Simulation summary

[DFT (PBE)] H2N–Si–Si(O)–OCH3 dimer-terminated surface: E_strain + E_steric = 0.92 eV per dimer, IE = 3.78 eV
[r2SCAN meta-GGA] orthorhombic Ba2Pd2Al (space group Fdd2, no. 43), (110) surface plane: specific surface energy = 0.63 J/m²
[r2SCAN meta-GGA] orthorhombic Ca2Ru2Al (space group Immm, no. 71): mass density = 4.93 g/cm³, formation energy with respect to competing phases = 89 meV atom⁻¹, crystal binding energy relative to isolated atoms = 4.27 eV per atom, electronic density of states at the Fermi level N(EF) = 0.44 per eV per atom
[r2SCAN+rVV10] tetragonal Rb6Sr3P4S16 (space group I-4c2, no. 120): formation energy per atom = -1.26 eV per atom
[r2SCAN meta-GGA] corundum-type Mg4Nb2O9: atomic volume = 10.8 A^3/atom [measured: volume = 10.79 Å³/atom (diffraction)]
[r2SCAN meta-GGA] monoclinic CaCeBi2O6 (space group C2/m, no. 12): atomic volume = 16.0 A^3/atom
[r2SCAN meta-GGA] tetragonal DyNiOsSi2 (space group I-4m2, no. 119): mass density = 9.94 g/cm³, formation energy with respect to competing phases = 12 meV atom⁻¹, electronic density of states at the Fermi level N(EF) = 0.38 per eV per atom
[r2SCAN+rVV10] monoclinic GeSiS3 (space group P2_1/c, no. 14): computed band gap = 2.33 eV
[PET-MAD] TbCoGe3 (space group Cmmm), (131) surface: machine learning force field (MLFF) energy of nondissociative CH4 adsorption at MLFF-relaxed geometries = -0.39 eV, dissociative adsorption energy of CH4 with fragments on neighboring sites, relaxed and evaluated with a machine-learned potential = -0.58 eV
[r2SCAN solubility by mass action in a pair-diffusion simulation] 20 nm of Si with 1×10²¹ cm⁻³ P on 1×10¹⁷ cm⁻³ B, after 0.008 s at 1250 °C: surface active concentration C_act = 33.8 10¹⁹ cm⁻³
[HSE06+D3] trigonal Zn2ZrON2 (space group P3m1, no. 156): computed band gap = 2.17 eV
[r2SCAN+rVV10] monoclinic Ce2N2Po (space group C2/m, no. 12): mass density = 8.15 g/cm³, formation energy with respect to competing phases = 63 meV atom⁻¹, crystal binding energy relative to isolated atoms = 5.82 eV per atom
[r2SCAN meta-GGA] trigonal Ni2Ga3 (space group P-3m1, no. 164): atomic volume = 13.6 A^3/atom [measured: volume = 13.89 Å³/atom (diffraction)]
[r2SCAN meta-GGA] orthorhombic Sr2PdO3 (space group Immm, no. 71): shear modulus = 63 GPa, Young modulus = 159 GPa
[r2SCAN meta-GGA] trigonal Fe2Al (space group P-3m1, no. 164): atomic volume = 12.3 A^3/atom
[DFT (PBE)] rhombohedral Sr2Y2Cu13 (space group R-3m, no. 166): net magnetic moment μ = 0.00 Bohr magnetons per atom
[r2SCAN+rVV10] tetragonal CuAlTe2 (space group P-4m2, no. 115), (001) surface plane: depth of the valence band maximum below the vacuum level in semilocal DFT = 4.58 eV, electron affinity (semilocal DFT) = 3.43 eV
[DFT (PBE)] B19 WIr: net magnetic moment μ = 0.00 Bohr magnetons per atom
[DFT (PBEsol)] orthorhombic LiHf2Os3Si3 (space group Amm2, no. 38): net magnetic moment μ = 0.00 Bohr magnetons per atom
[HSE06, with the vacuum from r2SCAN] orthorhombic Zn2BeTe3 (space group Imm2, no. 44), (100) surface plane: ionisation potential at the HSE06 level = 5.60 eV, electron affinity (EA) from the HSE06 hybrid functional = 2.83 eV
[r2SCAN+rVV10] orthorhombic InAlS3 (space group Pnnm, no. 58): formation energy per atom = -1.01 eV per atom
[PBE plus HSE06's difference at one k-point, with HSE06 band edges] 3 µm thick silicon (doping level 5E14/cm³) containing tellurium impurities: depth of the last level below the conduction band edge = 0.210 eV
[r2SCAN meta-GGA] BaCuBi (space group P63/mmc): atomic volume = 30.9 A^3/atom [measured: volume = 30.43 Å³/atom (diffraction)]
[VASP (PBE, initial state)] H–Si–O–Si–Br dimers at +2% strain: right-atom Si 2p BE shift = 1.00 eV
[r2SCAN meta-GGA] orthorhombic TaON (space group Pca2_1, no. 29): computed band gap = 2.17 eV [measured: TaON (phase not stated): band gap = 2.4 eV (n-type)]
[DD-RSH-CAM with spin-orbit coupling] trigonal HgZnSeS (space group P3m1, no. 156): computed band gap = 1.58 eV
[r2SCAN meta-GGA] Sr3NdNi4 (space group R-3m): formation energy per atom = -0.11 eV per atom
[r2SCAN meta-GGA] orthorhombic MgPtAl (space group Pnma, no. 62): formation energy per atom = -0.93 eV per atom
[r2SCAN+rVV10] monoclinic La2C2Te (space group P2_1/c, no. 14): net magnetic moment μ = 0.00 Bohr magnetons per atom
[r2SCAN meta-GGA] α-CaAlF5: net magnetic moment μ = 0.00 Bohr magnetons per atom
[VASP (PBEsol with hybrid band edges)] Nb-doped MoSe2 (10^20.7 cm⁻³) grown at 700 °C with an anion share of 0.6: log₁₀ of the hole density in cm⁻³ = 20.70, acceptor level measured from the valence-band edge = 0.147 eV, log₁₀ of the solubility C_sol in cm⁻³ = 20.44, supersaturation of the dopant = 0.196 eV
[DFT (PBE)] La3InC (space group Pm-3m), (100) surface: specific surface energy = 0.68 J/m²